ordered Zr0.125Hf0.875Si (space group Pmmm, #47) / GGA-PBEsol / volume per atom: 17.1 Å³ per atom
Li4SnSiP4 (space group Amm2, #38), 3 GPa / GGA-PBEsol / volume per atom: 16.9 Å³ per atom
Rb2Na2PBr (space group P4mm, #99) / GGA-PBE / volume per atom: 34.0 Å³ per atom
AlTiO3 (space group P3m1, #156), using the AlYO3 cell parameters / MS2 / magnetic moment: 0.19 μB/atom
BN (space group F-43m) / GGA-PBE / me*: 0.39 mₑ
NbPCl (space group P-6m2, #187), 3 GPa / GGA-PBE / calculated band gap Eg: 0.00 eV
W2C (space group P-31m), +1.2% biaxial strain in the (10-10) plane / PET-OMat-S (machine-learned potential) / volume per atom: 12.8 Å³ per atom
TiNbSi4 (space group Amm2) / MACE-MPA-0 (machine-learned potential) / volume per atom: 14.6 Å³ per atom
CoCu (space group P6_3/mmc, #194), [1-100] axis strained uniaxially by +1.6% / r²SCAN / density of states N(E) averaged over approximately EF ± 0.2 eV: 0.568 states/eV per atom / average electron speed at the Fermi level: 5.008 10⁵ m/s / spin polarisation in the vicinity of the Fermi level: -52.56 % / maximum site-projected spin moment: 1.996 Bohr magnetons
spinel cadmium chromite, AFM, alternating (001) planes / r²SCAN / D_calc: 5.798 g/cm3 / average distance from each atom to its closest neighbor: 2.029 Å; vs experimental value: CdCr2O4 (Fd-3m): density 5790 kg/m³
TlO4Cl (space group F-43m, #216), under biaxial strain of -1.5% in the (001) plane / LDA / E_strained − E_unstrained: 1.474 meV/atom / average in-plane normal stress (+ tensile, − compressive): -1.021 GPa
NiAl3O6 (space group Pc, #7) / PBE+U / volume per atom: 9.0 Å³ per atom
ordered Sn0.5Ge0.5 (space group P6_3mc, #186) / PET-OMAD-S (machine-learned potential) / volume per atom: 28.5 Å³ per atom
TaSn2S5Se (space group P3m1) / optB88-vdW / density of states N(E) averaged over approximately EF ± 0.2 eV: 0.259 states/eV per atom
ilmenite-type zinc metatitanate / LDA / orientationally averaged effective hole mass (harmonic average): 1.405 mₑ
TlInSSe (space group P4/mmm, #123) / GGA-PBE / cell parameter a: 4.180 Å / unit-cell parameter c: 5.849 Å / D_calc: 6.990 g/cm3 / average distance from each atom to its closest neighbor: 2.924 Å
zinc-blende aluminum nitride, using the GaN cell parameters / HSE06 / calculated minimum direct band gap: 4.450 eV; vs experimental value: AlN (F-43m): smallest direct gap 5.93 eV (film, spectroscopic ellipsometry)
magnesium metastannate (MgSnO3) (space group R3m, #160), under biaxial strain of +1% in the (0001) plane / optB88-vdW / E_strained − E_unstrained: 2.799 meV/atom / average in-plane normal stress (+ tensile, − compressive): 3.166 GPa
LiScZr2O6 (space group C2/m) / r²SCAN (remark: doubtful: it includes the strain energy of another functional's geometry) / formation energy per atom: -3.35 eV per atom
Ti3LaB (space group Pm-3m), on the lattice of Sc3LaB / r²SCAN / density of states N(E) averaged over approximately EF ± 0.2 eV: 1.819 states/eV per atom
TiNbSe4 (space group P-6m2, #187) / rev-vdW-DF2 / D_calc: 5.915 g/cm3 / average distance from each atom to its closest neighbor: 2.590 Å / cell parameter a: 3.467 Å / unit-cell parameter c: 12.31 Å / average nearest-neighbor distance at the 6-coordinate Ti site: 2.570 Å
CaCdAsBr (space group Pmm2, #25), 1 GPa / GGA-PBE / me*: 0.25 mₑ
ordered In0.5Ga0.5S (space group P6_3mc, #186) / PET-MAD-S 1.6+D3(BJ) (machine-learned potential) / Hill-averaged shear modulus GH: 19.67 GPa / VRH-averaged elastic modulus E: 49.64 GPa / stiffness matrix element C11: 93.57 GPa / stiffness matrix element C12: 30.98 GPa / stiffness matrix element C13: 12.92 GPa / stiffness matrix element C33: 42.53 GPa
InAl2PAs2 (space group Imm2, #44), under biaxial strain of -1.2% in the (010) plane / RPBE+D3 / calculated minimum direct band gap: 1.464 eV
MgMnTe2 (space group P-4m2, #115), under uniaxial strain of +2.4% in the [001] direction, other dimensions fixed / GGA-PBE / magnetic moment: 0.00 μB/atom
SrHfZn6Ge3 (space group P-6, #174), under biaxial strain of -0.8% in the (0001) plane / GGA-PBE / density of states N(E) averaged over approximately EF ± 0.4 eV: 0.244 states/eV per atom
HfZr3C4 (space group Pm-3m) / LAK / density of states N(E) averaged over approximately EF ± 0.2 eV: 0.097 states/eV per atom
TiMoAgCu2 (space group I4mm) / MACE-MPA-0 (machine-learned potential) / Hill-averaged shear modulus GH: 38.56 GPa / VRH-averaged elastic modulus E: 105.5 GPa / stiffness matrix element C11: 195.2 GPa / stiffness matrix element C12: 112.9 GPa / stiffness matrix element C13: 110.9 GPa / stiffness matrix element C33: 151.2 GPa
ordered In0.75Ga0.25Te (space group I422, #97), under biaxial strain of +3% in the (110) plane / LDA / E_strained − E_unstrained: 10.62 meV/atom / average in-plane normal stress (+ tensile, − compressive): 1.825 GPa
ThCr2Si2-type SrPd2Sb2 (space group I4/mmm, #139) / GGA-PBEsol / cell parameter a: 4.614 Å / unit-cell parameter c: 10.89 Å / D_calc: 7.796 g/cm3 / average distance from each atom to its closest neighbor: 2.826 Å / minimum first-shell distance around Sr: 3.565 Å / maximum first-shell Sr–neighbour separation r_max: 4.007 Å; vs experimental value: a = 4.588, c = 10.737 Å (high-temperature form, ThCr2Si2 type)
Ti5S8 (space group C2/m, #12), under biaxial strain of +1.2% in the (001) plane / r²SCAN / cell parameter a: 11.68 Å / b-axis length: 6.964 Å / unit-cell parameter c: 8.247 Å / D_calc: 3.429 g/cm3 / average distance from each atom to its closest neighbor: 2.425 Å / minimum first-shell distance around S: 2.384 Å
GeRuSi (space group F-43m, #216) / GGA-PBE (remark: doubtful: it includes the strain energy of another functional's geometry) / formation energy per atom: -0.08 eV per atom